## ordered Sn0.5Ge0.5O2 in Cmmm
PBEsol on HSE06 bands+SOC results
directionally averaged electron mobility at room temperature: 386.7 cm²/Vs

## Al2ScN3 in P3m1
PBEsol on HSE06 bands+SOC results
directionally averaged electron mobility at room temperature: 62.92 cm²/Vs
electron mobility perpendicular to the c axis at room temperature: 50.39 cm²/Vs
c-axis component of the electron mobility tensor at room temperature: 87.99 cm²/Vs
electron mobility μ_e in the loading direction at room temperature: 87.99 cm²/Vs
electron mobility μ_e at room temperature averaged over directions normal to the stress axis: 50.39 cm²/Vs
μ_h (300 K, directional average): 14.06 cm²/Vs

## zinc blende ZnS, +0.8% biaxial strain parallel to (001)
PBEsol on HSE06 bands+SOC results
directionally averaged electron mobility at room temperature: 453.4 cm²/Vs
average electron mobility in the strained plane at room temperature: 453.9 cm²/Vs
μ_e at room temperature (⊥ strained plane): 452.5 cm²/Vs
μ_h (300 K, directional average): 52.14 cm²/Vs
⟨μ_h⟩ in the strained plane (300 K): 49.27 cm²/Vs
hole drift mobility perpendicular to the plane of strain (T = 300 K): 57.88 cm²/Vs
lab value: unstrained ZnS (cubic, F-43m): hole mobility 0.001 m²/(V s), or 10 cm²/(V s) (298 K); unstrained ZnS (sphalerite, F-43m): electron mobility 180 cm²/(V s) (298 K)

## α-MgH2 in P42/mnm, strained +4.5% in shear between [001] and [100]
PBEsol on HSE06 bands+SOC results
directionally averaged electron mobility at room temperature: 108.7 cm²/Vs

## AlN, uniaxial strain ∥ [11-20]: +1.5%
PBEsol on HSE06 bands+SOC results
directionally averaged electron mobility at room temperature: 777.8 cm²/Vs
electron mobility μ_e in the loading direction at room temperature: 924.0 cm²/Vs
electron mobility μ_e at room temperature averaged over directions normal to the stress axis: 704.8 cm²/Vs
μ_h (300 K, directional average): 72.84 cm²/Vs
hole mobility along the stress direction at room temperature: 31.93 cm²/Vs
300 K mobility of holes averaged over directions perpendicular to the stress: 93.30 cm²/Vs
lab value: unstrained AlN (P63mc): electron mobility 426 cm²/(V s), hole mobility 14 cm²/(V s) (298 K)

## ordered AlAs0.5Sb0.5 in P-4m2, +1% biaxial strain parallel to (001)
PBEsol on HSE06 bands+SOC results
directionally averaged electron mobility at room temperature: 1404 cm²/Vs
average electron mobility in the strained plane at room temperature: 1399 cm²/Vs
μ_e at room temperature (⊥ strained plane): 1414 cm²/Vs

## CdTe
PBEsol on HSE06 bands+SOC results
directionally averaged electron mobility at room temperature: 1283 cm²/Vs
μ_h (300 K, directional average): 101.4 cm²/Vs
lab value: electron mobility 1050 cm²/(V s) (zincblende, 300 K, high purity), hole mobility 100 cm²/(V s) (300 K, undoped)

## ZnSiN2 in R-3m, -0.8% biaxial strain in the (0001) plane
PBEsol on HSE06 bands+SOC results
directionally averaged electron mobility at room temperature: 137.9 cm²/Vs
average electron mobility in the strained plane at room temperature: 131.0 cm²/Vs
μ_e at room temperature (⊥ strained plane): 151.8 cm²/Vs

## wurtzite SiC
PBEsol on HSE06 bands+SOC results
directionally averaged electron mobility at room temperature: 1589 cm²/Vs
c-axis component of the electron mobility tensor at room temperature: 2142 cm²/Vs
μ_h (300 K, directional average): 132.9 cm²/Vs
μ_h (⊥ c, 300 K): 139.5 cm²/Vs
μ_h,c (300 K): 119.6 cm²/Vs
lab value: SiC (4-layer polytype, P63mc): hole mobility 120 cm²/(V s) (300 K, handbook's upper value for pure samples); SiC (4H, P63mc): electron mobility 1000 cm²/(V s) (along c, 298 K, light doping, 1e14 cm-3), hole mobility 120 cm²/(V s) (in the basal plane, 298 K), hole mobility 120 cm²/(V s) (along c, 298 K); SiC (phase not stated): electron mobility 1000 cm²/(V s)

## AlYN2 in P3m1, +2% biaxial strain parallel to (0001)
PBEsol on HSE06 bands+SOC results
directionally averaged electron mobility at room temperature: 327.5 cm²/Vs
average electron mobility in the strained plane at room temperature: 375.8 cm²/Vs
μ_e at room temperature (⊥ strained plane): 230.8 cm²/Vs

## hawleyite (CdS), +1% biaxial strain parallel to (111)
PBEsol on HSE06 bands+SOC results
directionally averaged electron mobility at room temperature: 382.1 cm²/Vs
average electron mobility in the strained plane at room temperature: 388.0 cm²/Vs
μ_e at room temperature (⊥ strained plane): 370.1 cm²/Vs
μ_h (300 K, directional average): 36.15 cm²/Vs
⟨μ_h⟩ in the strained plane (300 K): 21.18 cm²/Vs
hole drift mobility perpendicular to the plane of strain (T = 300 K): 66.08 cm²/Vs
lab value: unstrained CdS (sphalerite, F-43m): electron mobility 20 cm²/(V s); unstrained CdS (wurtzite, P63mc): hole mobility 48 cm²/(V s)

## Zn2STe in R3m
PBEsol on HSE06 bands+SOC results
directionally averaged electron mobility at room temperature: 489.9 cm²/Vs
electron mobility perpendicular to the c axis at room temperature: 478.6 cm²/Vs
c-axis component of the electron mobility tensor at room temperature: 512.7 cm²/Vs
average electron mobility in the strained plane at room temperature: 478.6 cm²/Vs
μ_e at room temperature (⊥ strained plane): 512.7 cm²/Vs
μ_h (300 K, directional average): 183.2 cm²/Vs

## MgGeN2 in R-3m, uniaxial strain ∥ [0001]: -0.8%
PBEsol on HSE06 bands+SOC results
directionally averaged electron mobility at room temperature: 395.4 cm²/Vs
electron mobility μ_e in the loading direction at room temperature: 298.7 cm²/Vs
electron mobility μ_e at room temperature averaged over directions normal to the stress axis: 443.7 cm²/Vs
μ_h (300 K, directional average): 67.08 cm²/Vs
hole mobility along the stress direction at room temperature: 19.51 cm²/Vs
300 K mobility of holes averaged over directions perpendicular to the stress: 90.87 cm²/Vs

## InNaSe2 in R-3m, -1.2% biaxial strain parallel to (0001)
PBEsol on HSE06 bands+SOC results
directionally averaged electron mobility at room temperature: 85.67 cm²/Vs
average electron mobility in the strained plane at room temperature: 93.41 cm²/Vs
μ_e at room temperature (⊥ strained plane): 70.21 cm²/Vs
μ_h (300 K, directional average): 13.05 cm²/Vs
⟨μ_h⟩ in the strained plane (300 K): 18.19 cm²/Vs
hole drift mobility perpendicular to the plane of strain (T = 300 K): 2.793 cm²/Vs

## wurtzite BN
PBEsol on HSE06 bands+SOC results
directionally averaged electron mobility at room temperature: 2481 cm²/Vs
electron mobility perpendicular to the c axis at room temperature: 2258 cm²/Vs
c-axis component of the electron mobility tensor at room temperature: 2927 cm²/Vs
μ_h (300 K, directional average): 486.1 cm²/Vs
μ_h (⊥ c, 300 K): 547.9 cm²/Vs
μ_h,c (300 K): 362.4 cm²/Vs
lab value: BN (cubic, F-43m): electron mobility 200 cm²/(V s) (300 K), hole mobility 500 cm²/(V s) (5e+18 carriers per cm³, Hall mobility, p-type), hole mobility 500 cm²/(V s) (300 K); BN (zincblende, F-43m): electron mobility 200 cm²/(V s) (n-type, highest achieved, donor density 6e16 cm-3)

## zinc blende BP
PBEsol on HSE06 bands+SOC results
directionally averaged electron mobility at room temperature: 1401 cm²/Vs
average electron mobility in the strained plane at room temperature: 1401 cm²/Vs
μ_e at room temperature (⊥ strained plane): 1401 cm²/Vs
μ_h (300 K, directional average): 1021 cm²/Vs
⟨μ_h⟩ in the strained plane (300 K): 1021 cm²/Vs
hole drift mobility perpendicular to the plane of strain (T = 300 K): 1021 cm²/Vs
lab value: electron mobility 40 cm²/(V s) (zincblende, 300 K, approximate), hole mobility 500 cm²/(V s) (zincblende, 300 K, heavy holes)